First-principles data

Compound	Symmetry	Method	Bulk modulus B0 [GPa]	experimental value
Ga₅Ir₄P	Pna2₁	DFT (PBEsol)	185	-
CoO2	Pnma	DFT (r2SCAN)	157	-
PbPtSe3	Pnma	r²SCAN+rVV10	44	-
stannous selenide	P2₁3	DFT (r2SCAN)	8	SnSe (Pnma): bulk modulus 31 GPa (isothermal)
BiCsO₂	C2/c	r²SCAN+rVV10	27	-
AgHfMgB₃	R3̄m	DFT (r2SCAN)	143	-
AuCuTl₂Ge₂Te₆	C2/c	DFT (r2SCAN)	17	-
AlIr₄Ta₃	P4/mmm	DFT (r2SCAN)	286	-
Ag3Cu8AuO6	C2/m	r²SCAN+U	88	-
CdYLa₆	P6̄	DFT (r2SCAN)	30	-
HfNH	R3̄m	r²SCAN+rVV10	181	-
RbNbSe2	P63/mmc	r²SCAN+rVV10	65	-
Nb₂CaNaO₆	Pmn2₁	DFT (r2SCAN)	162	-
argentic oxide	Pm3̄n	DFT (r2SCAN)	143	-
lithium vanadium oxyfluoride	P3̄m1	r²SCAN+U	109	-
LaTl₂NaS₃	P2₁/m	r²SCAN+rVV10	25	-
W₂V₂O₁₁	P1̄	DFT (r2SCAN)	81	-
BaMg2Bi2	P-3m1	r²SCAN+rVV10	37	-
Al₂TiLi	I4/mmm	DFT (r2SCAN)	75	-
HfTaWSn	Cmcm	DFT (PBEsol)	171	-
PdIn	P63/mmc	r²SCAN+rVV10	109	-
hexagonal close-packed zirconium	-	r²SCAN+D4	96	bulk modulus 94.9 GPa (298 K)
Rh2MnGa	Fm-3m	DFT (r2SCAN)	200	-
Zn₄Sb₇AsO₁₆	Pm	r²SCAN+rVV10	57	-
triclinic FeVO4	P-1	r²SCAN+U	97	bulk modulus 80 GPa (give or take 4, by x-ray diffraction under pressure, on a single crystal)
MoV₅Ca₂Sr₄O₁₈	P4/mmm	DFT (r2SCAN)	192	-
Fe4O5	P21	r²SCAN+U	166	Fe4O5 (high-pressure Fe4O5, Cmcm): bulk modulus 185.7 GPa (X-ray diffraction under compression)
SnScSbO₆	Cmmm	DFT (r2SCAN)	195	-
CuZnVO4	R-3	r²SCAN+U	95	-
ZrMgTe₂	P6₃/mmc	r²SCAN+rVV10	71	-
NbMg₂B₆	P6/mmm	DFT (r2SCAN)	200	-
WNbLiO₆	R3	DFT (r2SCAN)	91	-